DFT results

Q: What does PET-MAD-S 1.6 (machine-learned potential) give for ilmenite MgSnO3?
A: The volume is 11.3 Å³ per atom.

Q: What does rev-vdW-DF2 give for the scandium aluminum oxide ScAlO3 in No. 160 (uniaxial [11-20] strain of -1%)?
A: The volume is 10.5 Å³ per atom.
As measured, unstrained ScAlO3 (Pnma) has a volume of 9.30 Å³/atom (293 K, diffraction).

Task: estimate the PBE result for the magnesium zinc tungsten oxide MgZnW2O8 in No. 3.
Answer: volume 11.4 Å³ per atom

Task: estimate the LDA result for NbN in I41md.
Answer: volume 10.5 Å³ per atom
In experiments on NbN (Fm-3m), the volume is 10.50 Å³/atom (diffraction).

Q: What does r2SCAN give for the rubidium nickel chloride RbNiCl3 in No. 194 (-1.5% (0001) biaxial strain)?
A: The volume is 24.3 Å³ per atom.
In the lab, unstrained RbNiCl3 (P63/mmc) shows a volume of 24.74 Å³/atom (diffraction).

Q: What does PBE give for GeSi3O8 in Cmmm (-3% biaxial strain in the (010) plane)?
A: The volume is 8.0 Å³ per atom.

Task: estimate the LDA result for the copper zinc tin sulfide Cu2ZnSnS4 in No. 99.
Answer: volume 18.8 Å³ per atom
When Cu2ZnSnS4 (I-4) is measured, the volume is 20.02 Å³/atom (293 K, diffraction).

Task: estimate the PET-OMat-S (machine-learned potential) result for Li2GaAlGe2 in P-4m2.
Answer: volume 18.3 Å³ per atom

Q: What does PET-OMat-S (machine-learned potential) give for CaCo2CO in Fmmm (remark: doubtful: it relaxed to a cell whose proportions differ from the given one's by over 8%)?
A: The volume is 14.2 Å³ per atom.

Task: estimate the PET-OMat-S (machine-learned potential) result for AlB3N4 in No. 115.
Answer: volume 7.0 Å³ per atom

Q: What does PBE give for Ru2Fe2Al3C2 in P4/mmm?
A: The volume is 11.0 Å³ per atom.

Task: estimate the PBE result for the lutetium scandium manganese oxide LuScMn2O6 in No. 164.
Answer: volume 11.9 Å³ per atom

Q: What does PBEsol give for Sn4GeSeTe4 in No. 160 (+1.2% (0001) biaxial strain)?
A: The volume is 29.5 Å³ per atom.

Q: What does PBE give for the Ru-Co-Mn-Ni compound RuCoMnNi in No. 47?
A: The volume is 11.7 Å³ per atom.

Task: estimate the PBEsol result for the Fe-Co-Ni compound FeCoNi2 in No. 51 (+1.6% (001) biaxial strain).
Answer: volume 10.8 Å³ per atom

Q: What does PBEsol give for Zr3Ti3C2N4 in Cm (+3% uniaxial strain along [010])?
A: The volume is 11.0 Å³ per atom.

Q: What does r2SCAN give for anti-CdCl2-type Cs2O in No. 166 (under 0.5 GPa)?
A: The volume is 32.7 Å³ per atom.
In experiments on Cs2O (R-3m) at ambient pressure, the volume is 33.10 Å³/atom (diffraction).

Task: estimate the PET-OMat-S (machine-learned potential) result for Pb5S4Te in No. 119.
Answer: volume 38.6 Å³ per atom

Task: estimate the PET-OMAD-S (machine-learned potential) result for AlB2-type MgB2 in P6/mmm.
Answer: volume 9.5 Å³ per atom
As measured, it has a volume of 9.68 Å³/atom (diffraction).

Task: estimate the r2SCAN result for B1 CsBr (-3% (001) biaxial strain).
Answer: volume 46.5 Å³ per atom

Q: What does r2SCAN+D3(BJ)-ATM give for H2CdO2 in No. 164?
A: The volume is 9.8 Å³ per atom.
Experiment gives H2CdO2 (Cm) a volume of 9.85 Å³/atom (diffraction).

Q: What does MACE-MPA-0 (machine-learned potential) give for the barium titanium tin oxide Ba3Ti2SnO9 in No. 123 (under 4 GPa)?
A: The volume is 13.3 Å³ per atom.

Task: estimate the PBE result for β-PtO2 (-1.2% (001) biaxial strain).
Answer: volume 10.9 Å³ per atom

Task: estimate the r2SCAN+D3(BJ) result for As2AlB3N6 in No. 156.
Answer: volume 10.7 Å³ per atom

Task: estimate the SevenNet-0 (machine-learned potential) result for C14 Laves phase NbFe2.
Answer: volume 13.0 Å³ per atom

Task: estimate the rigid-ion Morse (force field) result for TiSiO4 in No. 216 (-0.75% (001) biaxial strain).
Answer: volume 19.9 Å³ per atom

Task: estimate the PET-OMat-S (machine-learned potential) result for the scandium yttrium nitride Sc2YN3 in No. 139 (+0.8% (001) biaxial strain).
Answer: volume 12.8 Å³ per atom

Q: What does SevenNet-l3i5 (machine-learned potential) give for hexagonal InGaO3 in No. 194?
A: The volume is 12.0 Å³ per atom.
In the lab, InGaO3 (P63/mmc) shows a volume of 11.42 Å³/atom (diffraction).

Task: estimate the PBEsol result for GaAlAsSb in P3m1.
Answer: volume 25.7 Å³ per atom

Task: estimate the MACE-MPA-0+D3(BJ) (machine-learned potential) result for the indium gallium aluminum nitride InGa6AlN8 in No. 111 (+2.4% (001) biaxial strain).
Answer: volume 12.0 Å³ per atom

Task: estimate the r2SCAN result for Ge.
Answer: volume 22.9 Å³ per atom
When it is measured, the volume is 22.64 Å³/atom (298 K, diffraction).

Q: What does WC give for In2PN in No. 115?
A: The volume is 20.5 Å³ per atom.